Computed values

formula	symmetry	case	method	remark	calculated direct band gap [eV]	observed
SbSeI	Pnma	-	r2SCAN, corrected for spin-orbit coupling	-	1.56	-
jeppeite (K$_{2}$O$_{13}$Ti$_{6}$)	C2/m	-	PBE0	-	5.38	band gap 3.5 eV (powder)
Pb2NbO2(SeO3)2Cl	P21	on the r2SCAN structure	r2SCANh	-	3.61	-
NaMgF3	Pnma	-	HSE06+D3	-	9.54	-
half-Heusler CoSbTi	F-43m	-	HSE06	-	2.45	-
CdP$_{4}$	P2$_{1}$/c	-	r2SCAN0	-	1.96	optical gap 1.0 eV (monoclinic, polycrystal, 300 K, optical absorption edge)
omeiite (As$_{2}$Os)	-	r2SCAN-optimized structure	CAM-B3LYP	-	4.13	-
Ba$_{3}$Cs$_{2}$O$_{14}$P$_{4}$	P2$_{1}$2$_{1}$2$_{1}$	r2SCAN-optimized structure	G₀W₀@HSE06	-	8.45	-
Cd$_{3}$Cs$_{2}$Te$_{4}$	Ibam	-	HSE06+D3	-	2.57	band gap 2.45 eV (single crystal, direct, undoped)
vacancy-ordered double perovskite Br$_{6}$Cs$_{2}$Te	-	-	B3LYP	-	3.40	-
filled skutterudite CeP$_{12}$Ru$_{4}$	-	r2SCAN-optimized structure	HISS	-	0.29	band gap 0.09 eV (filled skutterudite, resistivity)
orthorhombic perovskite CaO$_{3}$Zr	-	-	r2SCANh	-	5.47	-
inverse spinel In$_{2}$MgS$_{4}$	Imma	-	B3LYP	-	2.01	-
K2CrO4	Pnma	-	r2SCAN	-	3.33	-
CdNa$_{2}$S$_{4}$Sn	C2	cell and ions relaxed in r2SCAN+rVV10	G₀W₀@r2SCAN	-	3.62	-
rock-salt FRb	Fm-3m	-	PBEsol	-	5.73	band gap 10.3 eV (NaCl structure)
CdI2-type MgI2	P-3m1	-	r2SCAN	-	4.54	-
BaGa$_{4}$Se$_{7}$	Pc	-	HSEsol	-	2.57	band gap 2.64 eV
colquiriite AlCaF$_{6}$Li	-	-	HSE06+D3	-	10.35	band gap 12.65 eV (Li2ZrF6 type)
NaCl-type IRb	-	-	PBE0	-	5.49	band gap 5.8 eV
zinc-blende GaP	F-43m	on the r2SCAN structure	DD-r2SCANH with spin-orbit coupling	-	2.91	smallest direct gap 2.9 eV (0 K)
orthorhombic GaNdO$_{3}$	-	-	PBE0	4f levels left out	6.42	smallest direct gap 6.29 eV (generalized ellipsometry)
B$_{2}$Bi$_{2}$O$_{7}$Zn	Pba2	-	r2SCAN	-	3.14	-
In$_{2}$Te$_{3}$	Imm2	cell and ions relaxed in r2SCAN+rVV10	PBEsol-1/2	-	0.91	In2Te3 (F-43m): smallest direct gap 1.14 eV (298 K)
β-F$_{2}$Pb	-	-	PBE	-	4.56	band gap 5.84 eV (298 K, reflectance)
CdP$_{2}$Si chalcopyrite	-	r2SCAN-optimized structure	G₀W₀@r2SCAN, plus r2SCAN's shift by spin-orbit coupling	-	2.12	smallest direct gap 2.75 eV (chalcopyrite, 300 K, A, B, C transitions unresolved, electroreflectance)
fluorite CaF$_{2}$	-	-	rev-vdW-DF2	-	7.42	smallest direct gap 11.7 eV (fluorite, single crystal, Γ15-Γ1 interband transition, above exciton peak, reflection spectra)
orthorhombic I	-	-	r2SCAN	-	1.32	band gap 1.35 eV (electrical and photoconductivity measurements)
HgIn$_{2}$S$_{4}$	Fd-3m	r2SCAN-optimized structure	r2SCAN0	-	2.61	smallest direct gap 1.75 eV (optical reflection)
Ba$_{2}$CaCu$_{2}$O$_{8}$Tl$_{2}$	I4/mmm	-	B3LYP	-	1.98	-
KS$_{8}$Sb$_{5}$	Pc	-	HSE06	-	2.39	optical gap 1.82 eV (crystalline)
GaLiS$_{2}$	Pna2$_{1}$	r2SCAN-optimized structure	DD-RSH-CAM with spin-orbit coupling	-	5.11	optical gap 4.02 eV (at 80 K, from a Tauc plot of absorption, on a single crystal)